DFT-LDA gives wurtzite-derived MgGeN2 (-1% biaxial strain in the (001) plane) a first-shell N bond distance (max.) of 2.078 Å and a strain along the (001) plane normal of 0.667 %.

DFT (PBEsol) predicts that rhombohedral In3ScO6 [R3] (-2.25% biaxial strain in the (0001) plane) has a strain along the (0001) plane normal of 2.463 %.

RPBE predicts that hexagonal ScMn6Sn6 [P6/mmm] has a net spin moment of 1.01 μ_B/atom.

r2SCAN meta-GGA predicts that tetragonal InS [I4/mcm] has a calculated smallest direct gap of 0.505 eV. Experiment gives InS (Pnnm) a smallest direct gap of 2.44 eV (single crystal, 300 K, optical measurements).

MACE-MPA-0 (machine-learned potential) gives a two-dimensional crystal of NbS2 (remark: without LO-TO splitting) a highest-frequency Γ mode without LO–TO splitting of 351 cm⁻¹.

DFT (PBEsol) predicts that Ag5AuSn2 [Amm2] has a calculated band gap of 0.00 eV.

HSE06 hybrid DFT gives tetragonal Ba2CaWO6 [I4/m] a calculated band gap of 4.26 eV. In experiments on it, the optical gap is 3.6 eV (at room temperature, from the onset of optical absorption).

DFT (PBE) gives hexagonal IrCu [P-6m2] a formation enthalpy of 0.13 eV/atom.